We ran DFT (PBEsol) on ZrCo6Ge6 (P6/mmm, hexagonal) (+2.25% shear strain between [0001] and [1-100]) and found that its density of states within about 0.4 eV of the Fermi level is 0.781 states/eV per atom. When HfWN2 (C2/m, monoclinic) is calculated with AM05, the density of states within about 0.4 eV of the Fermi level is 0.318 states/eV per atom. We ran AM05 on CdSnTe2 (Cmmm) (+4.5% shear strain between [010] and [001]) (remark: doubtful) and found that its density of states within about 0.4 eV of the Fermi level is 0.219 states/eV per atom. We ran r2SCAN meta-GGA on Li7Sn2 (Cmmm, orthorhombic) (+0.5% uniaxial strain along [010]) and found that its density of states within about 0.4 eV of the Fermi level is 0.143 states/eV per atom. When In2Al4N3Sb3 (P3m1, trigonal) (at 4 GPa) is calculated with LAK, the density of states within about 0.4 eV of the Fermi level is 0.241 states/eV per atom. When Mo2RuCuAl8 (Pmm2, orthorhombic) (+2% biaxial strain in the (001) plane) is calculated with DFT (PBE), the density of states within about 0.4 eV of the Fermi level is 0.481 states/eV per atom. We ran DFT (PBEsol) on manganese tungstate (MnWO4) (Cmmm, orthorhombic) (spins ferromagnetic) and found that its density of states within about 0.4 eV of the Fermi level is 0.365 states/eV per atom, its spin polarisation near the Fermi level is 24.60 % and its largest spin moment on one atom is 3.693 μB. Measurements on MnWO4 (wolframite, monoclinic P2/c) find an ordered moment of 4.5 μB (for Mn, 9 K, neutron diffraction). When molybdenum antimonide (Mo3Sb7) (Im-3m, cubic) is calculated with r2SCAN meta-GGA, the density of states within about 0.4 eV of the Fermi level is 0.816 states/eV per atom. We ran DFT (PBE) on Co3NiSi4 (P21) (+1.5% biaxial strain in the (100) plane) (remark: doubtful: the average over energy may be far from the value at the Fermi level itself, and can even change the other way) and found that its density of states within about 0.4 eV of the Fermi level is 0.380 states/eV per atom. We ran r2SCAN meta-GGA on Pd3PtNi8 (C2/m) and found that its density of states within about 0.4 eV of the Fermi level is 1.089 states/eV per atom, its spin polarisation near the Fermi level is -72.29 % and its largest spin moment on one atom is 0.936 μB. We ran DFT (PBEsol) on Ti2VCN2 (C2/m, monoclinic) (-0.5% biaxial strain in the (100) plane) and found that its density of states within about 0.4 eV of the Fermi level is 0.431 states/eV per atom, its energy relative to the unstrained cell is 0.874 meV/atom and its mean in-plane stress, positive in tension is -3.021 GPa. When ordered Sn0.875Si0.125C (P3m1, trigonal) is calculated with rev-vdW-DF2 (remark: doubtful), the density of states within about 0.4 eV of the Fermi level is 0.192 states/eV per atom.